Computed values

Q: What does rev-vdW-DF2 give for ordered TiRhGa0.5Al0.5 in P-6m2, no. 187?
A: The mean atomic volume is 14.7 Å^3/atom.

Q: What does PBEsol give for Zr5Se4 in I4/m, no. 87?
A: The mean atomic volume is 21.5 Å^3/atom.

Task: estimate the HSE06 result for Ta2Co2AlAs in Fdd2, no. 43.
Answer: mean atomic volume 15.0 Å^3/atom

Task: estimate the SevenNet-l3i5 (machine-learned potential) result for Au2Al2GeO6 in C2/m, no. 12.
Answer: mean atomic volume 12.5 Å^3/atom

Q: What does r2SCAN+D3(BJ) give for PtNO2F6 in Cmmm, no. 65 (P = 6 GPa)?
A: The mean atomic volume is 10.9 Å^3/atom.

As measured, CrN (Fm-3m) has a volume of 8.92 Å³/atom (diffraction).
Q: What does r2SCAN give for CrN (chromium mononitride) in I4/mmm, no. 139?
A: The mean atomic volume is 9.0 Å^3/atom.

Task: estimate the r2SCAN result for Sc2ZrNiCu2Ga3 in Amm2, no. 38.
Answer: mean atomic volume 15.9 Å^3/atom

Task: estimate the PBEsol result for MgAlInSiO6 in R3, no. 146.
Answer: mean atomic volume 9.6 Å^3/atom

Task: estimate the PET-MAD-S 1.6 (machine-learned potential) result for Y6As2SbBi3 in C2/m, no. 12 (-3% uniaxial deformation along [100]).
Answer: mean atomic volume 28.2 Å^3/atom

Task: estimate the rev-vdW-DF2 result for CuNCO in P2_1/m, no. 11 ((001) in-plane biaxial strain of -0.75%) (remark: doubtful: it relaxed to a cell whose proportions differ from the given one's by over 8%).
Answer: mean atomic volume 13.7 Å^3/atom

When unstrained Ta3Au (Pm-3n) is measured, the volume is 17.78 Å³/atom (diffraction).
Task: estimate the PBEsol result for A15 Ta3Au in Pm-3n (+2.4% uniaxial strain along [110]).
Answer: mean atomic volume 17.5 Å^3/atom

Task: estimate the PBEsol result for Sn4Ge2Se3Te3 in P2/m, no. 10 (P = 4 GPa).
Answer: mean atomic volume 25.2 Å^3/atom